First-principles data

formula  space group  system  method  result  measured
MnFe$_{3}$  P2/m  shear strain of +3.38% between the [001] and [010] directions  AM05  net moment 1.78 μB/atom  -
Na$_{6}$CSe  P-6m2  -  DFT-LDA  density of states within about 0.2 eV of the Fermi level 0.218 states/eV per atom  -
scandium niobate  Pmn2$_{1}$  in the YNbO$_{4}$ lattice  DFT (PBE)  theoretical band gap 2.85 eV  unstrained ScNbO4 (monoclinic wolframite-type, P2/c): band gap 4.8 eV (powder, UV-vis diffuse reflectance)
Al$_{2}$AsSb  R3m  biaxial ε$_{∥}$ = -1.5%, (0001) plane  PBE+D3(BJ)  volume 25.2 Å³/atom  -
HfCoSi  F-43m  -  DFT (PBE)  lowest optical phonon at the zone centre (negative if imaginary) 190.0 cm⁻¹  -
HfTiN2  P-6m2  -  PET-OMAD-S (machine-learned potential)  shear modulus (Hill average) 149.1 GPa; Young's modulus (Hill average) 371.2 GPa; elastic constant C11 466.8 GPa; elastic constant C12 153.8 GPa; elastic constant C13 106.2 GPa; elastic constant C33 520.1 GPa  -
wurtzite aluminum nitride  P6$_{3}$mc  biaxial ε$_{∥}$ = -4.5%, (11-20) plane  DFT (PBE)  lowest optical phonon at the zone centre (negative if imaginary) 237.2 cm⁻¹; mean electronic relative permittivity 4.487; long-wavelength refractive index (mean over directions) 2.118  unstrained AlN (P63mc): electronic permittivity 4.6, refractive index 2.2
strontium lanthanum aluminate  I4mm  -  SevenNet-l3i5 (machine-learned potential)  energy of formation -3.16 eV/atom  -
Si$_{5}$CGe$_{4}$  R3m  -  MS2  theoretical band gap 0.00 eV  -
sodium bismuth sulfide  P4/mmm  -  DFT (r2SCAN)  energy of formation -0.80 eV/atom  -
Mo$_{2}$SeS$_{3}$  -  2D sheet, uniaxially strained by +0.8% along a shortest lattice vector  DFT (PBE)  ionization energy 5.67 eV  -
WMoO$_{6}$  P2$_{1}$/m  biaxial ε$_{∥}$ = +0.75%, (001) plane  rev-vdW-DF2  theoretical smallest direct gap 2.124 eV  -